How well do first-principles methods describe kesterite-type Cu2ZnSnS4?

Volume
- measured: 20.02 Å³/atom (293 K, diffraction)
- calculated, LDA: 18.89 Å³/atom
- calculated, PW91: 20.53 Å³/atom
- calculated, PBEsol: 19.44 Å³/atom
- calculated, r²SCAN: 19.82 Å³/atom
- calculated, r²SCAN+D4: 19.58 Å³/atom
- calculated, AM05: 19.54 Å³/atom
- calculated, SCAN: 19.69 Å³/atom
- calculated, BLYP: 21.82 Å³/atom
- calculated, PBE0: 20.16 Å³/atom
- calculated, r²SCAN+SOC: 19.82 Å³/atom
- calculated, vdW-DF-cx: 19.92 Å³/atom
- calculated, revPBE: 21.02 Å³/atom
- calculated, HSE06+D3: 19.35 Å³/atom
- calculated, HSE06: 20.21 Å³/atom

Lattice constant a
- measured: 5.424 Å (kesterite)
- measured: 5.434 Å (kesterite, X-ray powder diffraction)
- measured: 5.427 Å (kesterite)
- measured: 5.434 Å (single crystal, off-stoichiometric, Cu/(Zn+Sn)=0.99, Zn/Sn=0.90)
- calculated, B3LYP: 5.545 Å
- calculated, PBE: 5.47 Å
- calculated, HSE06: 5.453 Å
- calculated, r²SCAN: 5.414 Å
- calculated, PBE0: 5.45 Å
- calculated, HSEsol: 5.384 Å
- calculated, MS2: 5.422 Å
- calculated, LAK: 5.51 Å
- calculated, AM05: 5.385 Å
- calculated, r²SCANh: 5.413 Å
- calculated, PBEsol: 5.38 Å
- calculated, LDA: 5.317 Å
- calculated, PBE+D3: 5.393 Å
- calculated, rVV10: 5.496 Å

Electronic dielectric constant
- measured: 7 (room-temperature ellipsometry)
- measured: 6.95 (Sellmeier extrapolation to infinite wavelength, spectroscopic ellipsometry)
- measured: 7.2 (room-temperature ellipsometry)
- calculated, an independent-particle absorption spectrum (r²SCAN, shifted to HSE06's gap), by independent particles: 7.78
- calculated, r²SCAN shifted to the HSE06 gap: 7.78
- calculated, r²SCAN: 9.28